First-principles data

formula; symmetry; case; theory; remark; result; observed
RhAgNiAl5; P3m1; at 6 GPa; r²SCAN; -; "a-axis lattice constant 4.141 angstrom; unit-cell parameter c 7.788 angstrom; mass per unit volume 5.805 g/cc; average nearest-neighbor distance 2.463 angstrom; shortest Ni–X distance (X in the first shell) 2.495 angstrom; maximum first-shell Ni–neighbour separation r_max 3.076 angstrom"; -
Al1 Bi2 Ga1; Fdd2; -; GGA-PBEsol; -; "a-axis lattice constant 8.973 angstrom; unit cell dimension b 9.005 angstrom; unit-cell parameter c 12.63 angstrom; mass per unit volume 6.699 g/cc; average nearest-neighbor distance 2.742 angstrom"; -
Co1 Li1 Pb1 Zr1; F-43m; -; r²SCAN; -; "a-axis lattice constant 6.348 angstrom; mass per unit volume 9.460 g/cc; average nearest-neighbor distance 2.749 angstrom"; -
Co1 Ni1 Si4; Pmmn; (100) biaxial strain, ε = +3%; r²SCAN; -; "a-axis lattice constant 3.678 angstrom; unit cell dimension b 5.504 angstrom; unit-cell parameter c 7.762 angstrom; mass per unit volume 4.860 g/cc; average nearest-neighbor distance 2.318 angstrom; shortest Co–X distance (X in the first shell) 2.317 angstrom"; -
PbZrF6 (lead hexafluorozirconate); Cmme; -; r²SCAN; -; "a-axis lattice constant 7.537 angstrom; unit cell dimension b 11.24 angstrom; unit-cell parameter c 5.319 angstrom; mass per unit volume 6.080 g/cc; average nearest-neighbor distance 2.137 angstrom"; density 5.9 g/cm³
InGa6As5Bi2; Imm2; +1.5% biaxial strain in the (001) plane; r²SCAN; -; "a-axis lattice constant 4.222 angstrom; unit cell dimension b 4.254 angstrom; unit-cell parameter c 41.14 angstrom; mass per unit volume 5.959 g/cc; average nearest-neighbor distance 2.555 angstrom; shortest As–X distance (X in the first shell) 2.505 angstrom"; -
Si4 Sn1; I-4m2; (001) biaxial strain, ε = -2%; r²SCAN; -; "a-axis lattice constant 3.916 angstrom; unit-cell parameter c 28.87 angstrom; mass per unit volume 3.466 g/cc; average nearest-neighbor distance 2.399 angstrom; shortest Sn–X distance (X in the first shell) 2.538 angstrom; maximum first-shell Sn–neighbour separation r_max 2.539 angstrom"; -
Br; Cmce; -; HSE06+D3; -; "a-axis lattice constant 7.322 angstrom; unit cell dimension b 4.422 angstrom; unit-cell parameter c 8.784 angstrom; mass per unit volume 3.732 g/cc; average nearest-neighbor distance 2.303 angstrom; shortest Br–X distance (X in the first shell) 2.303 angstrom"; a = 6.598, b = 4.493, c = 8.701 Å (80 K, diffraction, on the paper's own axes), density 4.1 g/cm³ (orthorhombic)
Hf4 N4 Ti1; I4/m; -; r²SCAN; -; "a-axis lattice constant 6.997 angstrom; unit-cell parameter c 4.543 angstrom; mass per unit volume 12.21 g/cc; average nearest-neighbor distance 2.169 angstrom"; -
Ge1 Se3; P2_1/m; (001) biaxial strain, ε = +0.8%; r2SCAN+rVV10; -; "a-axis lattice constant 5.689 angstrom; unit cell dimension b 3.945 angstrom; unit-cell parameter c 9.322 angstrom; mass per unit volume 5.151 g/cc; average nearest-neighbor distance 2.399 angstrom; shortest Ge–X distance (X in the first shell) 2.599 angstrom"; unstrained Ge0.25Se0.75 (alloy, amorphous): density 4.35 g/cm³
O6 Sn2 Ti1; P-31m; P-31m atomic arrangement with 67% mixed pairs; r²SCAN; -; "a-axis lattice constant 5.195 angstrom; unit-cell parameter c 4.360 angstrom; mass per unit volume 6.213 g/cc; average nearest-neighbor distance 2.016 angstrom"; -
Ni1 S6 V3; R-3; -; r²SCAN; -; "a-axis lattice constant 5.924 angstrom; unit-cell parameter c 16.77 angstrom; mass per unit volume 3.947 g/cc; average nearest-neighbor distance 2.365 angstrom"; -
As1 N5 Sc6; P31m; (0001) biaxial strain, ε = +1%; HSE; -; "a-axis lattice constant 6.401 angstrom; unit-cell parameter c 5.352 angstrom; mass per unit volume 3.625 g/cc; average nearest-neighbor distance 2.134 angstrom; shortest As–X distance (X in the first shell) 2.568 angstrom; maximum first-shell As–neighbour separation r_max 2.710 angstrom"; -
Pt8 Ta1; I4/mmm; -; r²SCAN; -; "a-axis lattice constant 8.412 angstrom; unit-cell parameter c 3.933 angstrom; mass per unit volume 20.78 g/cc; average nearest-neighbor distance 2.752 angstrom"; -
Mo4ReS9Te; Cm; -2.4% biaxial strain in the (001) plane; rVV10; -; "a-axis lattice constant 17.73 angstrom; unit cell dimension b 3.199 angstrom; unit-cell parameter c 10.10 angstrom; mass per unit volume 5.737 g/cc; average nearest-neighbor distance 2.445 angstrom; shortest Re–X distance (X in the first shell) 2.414 angstrom"; -
As8 Te3; R-3m; pressure: 2 GPa; r2SCAN+D3(BJ); -; "a-axis lattice constant 3.865 angstrom; unit-cell parameter c 58.77 angstrom; mass per unit volume 6.434 g/cc; average nearest-neighbor distance 2.665 angstrom; shortest As–X distance (X in the first shell) 2.549 angstrom; maximum first-shell As–neighbour separation r_max 2.926 angstrom"; -
triclinic silver dimolybdate; -; (100) biaxial strain, ε = -1%; HSE; -; "a-axis lattice constant 6.065 angstrom; unit cell dimension b 7.657 angstrom; unit-cell parameter c 7.619 angstrom; mass per unit volume 5.511 g/cc; average nearest-neighbor distance 1.859 angstrom; shortest O–X distance (X in the first shell) 1.694 angstrom"; Ag2Mo2O7 (P-1): a = 6.091, b = 7.459, c = 7.667 Å (single crystal, 150 K, single-crystal XRD, on the paper's own axes)
Ga2 Ge1 N1; P6_3/mmc; pressure: 9 GPa; r²SCAN; -; "a-axis lattice constant 3.090 angstrom; unit-cell parameter c 12.50 angstrom; mass per unit volume 7.261 g/cc; average nearest-neighbor distance 2.267 angstrom; shortest N–X distance (X in the first shell) 2.146 angstrom; maximum first-shell N–neighbour separation r_max 2.146 angstrom"; -
Mn3Fe3Co2Ni2; P4mm; -0.75% biaxial strain in the (001) plane; GGA-PBEsol; doubtful; "a-axis lattice constant 2.417 angstrom; unit-cell parameter c 17.64 angstrom; mass per unit volume 9.148 g/cc; average nearest-neighbor distance 2.417 angstrom; shortest Ni–X distance (X in the first shell) 2.417 angstrom; maximum first-shell Ni–neighbour separation r_max 2.498 angstrom"; -
Sr2FeWO6 (strontium iron tungstate); Fm-3m; without spin polarization; GGA-PBEsol; doubtful; "a-axis lattice constant 7.719 angstrom; mass per unit volume 7.380 g/cc; average nearest-neighbor distance 2.088 angstrom"; -
Ir1 Mg3 O6; R-3; (0001) biaxial strain, ε = -2%; r²SCAN; -; "a-axis lattice constant 8.406 angstrom; unit-cell parameter c 10.35 angstrom; mass per unit volume 5.681 g/cc; average nearest-neighbor distance 1.945 angstrom; shortest Mg–X distance (X in the first shell) 1.982 angstrom; maximum first-shell Mg–neighbour separation r_max 2.193 angstrom"; -
TaTe2; P63/mmc; -; r2SCAN+rVV10; -; "a-axis lattice constant 3.699 angstrom; unit-cell parameter c 27.67 angstrom; mass per unit volume 8.837 g/cc; average nearest-neighbor distance 2.797 angstrom; minimum distance from Ta to any other atom 2.796 angstrom"; TaTe2 (C2/m): density 9.4 g/cm³
Al2 Cu1 I1 S3; Cm; -; HSE; -; "a-axis lattice constant 12.74 angstrom; unit cell dimension b 3.734 angstrom; unit-cell parameter c 6.764 angstrom; mass per unit volume 3.567 g/cc; average nearest-neighbor distance 2.306 angstrom; angle between the a and c axes of the conventional cell 99.77 deg"; -
P4 Sn3; P-43m; (111) biaxial strain, ε = +1.6%; HSE; -; "a-axis lattice constant 5.641 angstrom; mass per unit volume 4.441 g/cc; average nearest-neighbor distance 2.539 angstrom; shortest Sn–X distance (X in the first shell) 2.536 angstrom; maximum first-shell Sn–neighbour separation r_max 2.558 angstrom; lattice strain Δd/d0 of the (111) planes -0.588 %"; -